Simulation summary

[SevenNet-l3i5 (machine-learned potential)] Ge1 Si1 Ta1 V1 (space group #25) (remark: doubtful: it relaxed to a cell whose proportions differ from the given one's by over 8%): lowest optical phonon at the zone centre (negative if imaginary) = -38.88 cm⁻¹
[DFT (LDA)] wurtzite aluminum phosphide (space group #186): shear modulus (Hill average) = 45.49 GPa, Young's modulus (Hill average) = 116.8 GPa, elastic constant C11 = 157.6 GPa, elastic constant C12 = 63.71 GPa, elastic constant C13 = 47.80 GPa
[DFT (LDA)] ordered KBr0.5I0.5 (space group #123), +2.25% shear deformation between [100] and [001]: energy relative to the unstrained cell = 0.341 meV/atom, shear stress = 0.152 GPa
[DFT-PBEsol] Al2 O6 Sr1 Zr1 (space group #155), pressure: 8 GPa: volume = 9.7 Å³/atom
[DFT-PBEsol] Al1 Ge2 O6 Ta1 (space group #123): formation energy = -2.01 eV/atom
[r²SCAN+rVV10] Nb2 P3 Ta1 (space group #12): density of states within about 0.4 eV of the Fermi level = 0.568 states/eV per atom
[DFT-PBEsol] ordered Mg0.5Zn0.5O (space group #12): lattice constant a = 9.951 Å, lattice constant b = 3.002 Å, lattice constant c = 5.183 Å, density = 5.301 g/cm³, mean distance to the nearest neighbour = 2.108 Å
[DFT (LDA)] Ge3 Si1 Sn2 (space group #8), +1.5% strain along the [010] axis, no transverse cell relaxation: density of states within about 0.4 eV of the Fermi level = 0.105 states/eV per atom
[GFN1-xTB (tight binding)] wurtzite InN (space group P63mc), -1% biaxial strain in the (10-10) plane: volume = 17.2 Å³/atom; vs observed: unstrained InN (P63mc): volume 15.39 Å³/atom (diffraction)
[MACE-MPA-0 (machine-learned potential)] Cu1 Mg2 O3 (space group #164): lowest optical phonon at the zone centre (negative if imaginary) = 43.29 cm⁻¹
[DFT-PBE] VFeCoGe (space group F-43m): lattice constant a = 5.744 Å, density = 8.352 g/cm³, mean distance to the nearest neighbour = 2.487 Å
[HSE06@PBE] S1 Se1 Sn1 (space group #12), under uniaxial strain of -1.5% in the [010] direction (remark: doubtful: the k-points may have missed a band edge, or a crossing of bands): theoretical band gap = 1.38 eV; vs observed: S1 Se1 Sn1 (alloy, P-3m1): band gap 1.59 eV (nanostructure, diffuse reflectance)
[MACE-MPA-0 (machine-learned potential)] ordered Ba0.875Ca0.125ZrO3 (space group #221) (remark: without LO-TO splitting): highest zone-center phonon frequency = 764 cm-1
[DFT-PBEsol] Cr1 Ge2 Mo1 Te6, 2D form, +2% equibiaxial in-plane strain: ionization energy = 5.08 eV
[DFT-r2SCAN] Hf2 N5 Nb2 Zr1 (space group #107) (remark: doubtful: it includes the strain energy of another functional's geometry): formation energy = -1.63 eV/atom
[GW (G₀W₀@PBE)] half-Heusler ZrPdSn, -0.75% (111) biaxial strain: theoretical band gap = 0.67 eV